Crystal & Space group & Case & Theory & Remark & Computed E_g [eV] & experiment \\
\hline
monoclinic Ge5SSeTe3 & #8 & - & optB86b-vdW & - & 0.60 & - \\
BaSiF6 & Fm-3m & - & DFT-HSE06 & - & 9.18 & - \\
orthorhombic Mg-La compound MgLa2 & #63 & (001) plane strained biaxially by +0.5% & DFT-HSE06 & - & 0.00 & - \\
rhombohedral potassium scandium telluride KScTe2 & #166 & - & DFT-r2SCAN & - & 1.15 & - \\
Al4S4TeSe & Cm & -3% biaxial strain in the (100) plane & HSE06+D3(BJ) & - & 1.01 & - \\
hexagonal hafnium silicide HfSi2 & #181 & at the lattice parameters of TaSi2 & DFT-HSE06 & - & 0.00 & unstrained HfSi2 (Cmcm): band gap = 0 eV (metallic, no gap) \\
tetragonal CdMgGe2P4 & #82 & at the lattice parameters of MgCdSi2P4 & DFT-r2SCAN & - & 1.61 & - \\
BaZrP2 & R-3m & - & LDA (VWN) & - & 0.00 & - \\
tetragonal Y-Ru-In compound Y3Ru2In & #123 & (110) in-plane biaxial strain of +2%, no out-of-plane cell relaxation & DFT-r2SCAN & - & 0.00 & - \\
CaZn2WO6 & R3 & - & DD-r2SCANH & - & 5.20 & - \\
tetragonal Ti-Mo-Al compound Ti2MoAl & #123 & - & MS1 & - & 0.00 & - \\
hexagonal GeSb4Te7 & #164 & +2.4% strain applied along the [1-100] axis & HISS & - & 0.46 & GeSb4Te7 (amorphous): optical gap = 0.5 eV (film, optical transmission) \\
hexagonal sodium yttrium oxide NaYO2 & #194 & +1% strain applied along the [11-20] axis & r2SCAN+SOC & - & 4.58 & - \\
tetragonal B2PAs & #115 & [100]–[001] shear strain: +4.5% & TASK & - & 1.05 & - \\
rhombohedral GaBAs2 & #160 & (10-10) plane strained biaxially by +1% & DFT-PBEsol & doubtful: the gap is so narrow that the bands may be crossed or inverted & 0.10 & - \\
4H-SiC & - & - & GLLB-SC & - & 3.64 & band gap = 3.26 eV (4H polytype) \\
rhombohedral Ba-Co-In compound Ba2CoIn & #160 & - & vdW-DF-cx & - & 0.00 & - \\
trigonal Mo4S3SeTe4 & #156 & (0001) plane strained biaxially by +0.8% & DFT-HSE06 & - & 0.00 & - \\
rhombohedral Pt2Ti2GeSi & #160 & (0001) plane strained biaxially by -3% & DSH+SOC & - & 1.26 & - \\
MgZnY4O8 & F-43m & - & DD-r2SCANH & - & 6.12 & - \\
monoclinic Na4SiCN4 & #12 & - & DFT-r2SCAN & - & 1.43 & - \\
monoclinic TlHI2 & #15 & - & DFT-PBEsol & - & 2.94 & - \\
monoclinic PtSBr2 & #11 & (100) plane strained biaxially by +1% & HLE17 & - & 1.53 & - \\
tetragonal Y2AsN & #123 & pressurized to 10 GPa & HSE12 & - & 0.00 & - \\